Computed values

Calculations on TlBa2BiS5 (No. 36) with r2SCAN+rVV10 yield a calculated energy band gap of 0.77 eV. Calculations on TlRhNpS3 (No. 11) with r2SCAN+rVV10 yield a calculated energy band gap of 0.00 eV. Calculations on GdCrOSe2 (C2/m) with hybrid DFT (HSE06) yield a calculated energy band gap of 0.31 eV. Calculations on LaCuAl (C2/m) with DFT (r2SCAN) yield a calculated energy band gap of 0.00 eV. Calculations on AgScTe2 (No. 113) with hybrid DFT (HSE06) yield a calculated energy band gap of 1.00 eV. Calculations on AgScV2O7 (No. 5) with hybrid DFT (HSE06) yield a calculated energy band gap of 3.31 eV. Calculations on cubic BaTiO3 with DFT (r2SCAN) yield a calculated energy band gap of 2.17 eV. When it is measured, the band gap is 3.41 eV (thermal gap from high-temperature equilibrium conductivity (above 600 C), conductivity minimum vs PO2). With hybrid DFT (HSE06), we obtain for C12H6O3 (No. 15) a calculated energy band gap of 3.93 eV. Calculations on ZnAu2F12 (No. 15) with hybrid DFT (HSE06) yield a calculated energy band gap of 4.01 eV. With hybrid DFT (HSE06), we obtain for delafossite AgScO2 (R-3m) a calculated energy band gap of 3.51 eV. Experimentally, it has an optical gap of 3.8 eV (powder, diffuse reflectance). Calculations on NaSbBr4 (No. 15) with hybrid DFT (HSE06) yield a calculated energy band gap of 3.42 eV. Calculations on Sr2IrInC (No. 123) with hybrid DFT (HSE06) yield a calculated energy band gap of 0.00 eV. Calculations on Gd2Si2O7 (P21/c) with hybrid DFT (HSE06) yield a calculated energy band gap of 6.48 eV. With hybrid DFT (HSE06), we obtain for CrPTeS3 (C2/m) a calculated energy band gap of 1.57 eV. Calculations on LiAgF4 (No. 15) with hybrid DFT (HSE06) yield a calculated energy band gap of 3.40 eV. Calculations on CsMnFeCl6 (P312) with hybrid DFT (HSE06) yield a calculated energy band gap of 2.34 eV. Calculations on Ba2HOBr (No. 67) with hybrid DFT (HSE06) yield a calculated energy band gap of 4.45 eV. With hybrid DFT (HSE06), we obtain for HfRhBi (No. 216) a calculated energy band gap of 0.75 eV. With DFT (r2SCAN), we obtain for YbOs2P2 (I4/mmm) a calculated energy band gap of 0.00 eV. With hybrid DFT (HSE06), we obtain for Pr4CoBr5 (C2/m) (remark: 4f levels left out) a calculated energy band gap of 0.20 eV. Calculations on Ag3AlSe3 (No. 14) with hybrid DFT (HSE06) yield a calculated energy band gap of 1.75 eV. With DFT (r2SCAN), we obtain for V5Ga4 (P63/mcm) a calculated energy band gap of 0.00 eV. With hybrid DFT (HSE06), we obtain for HgB12H12 (C2/c) a calculated energy band gap of 3.56 eV. With hybrid DFT (HSE06), we obtain for Li4OsH6 (R-3c) a calculated energy band gap of 4.01 eV.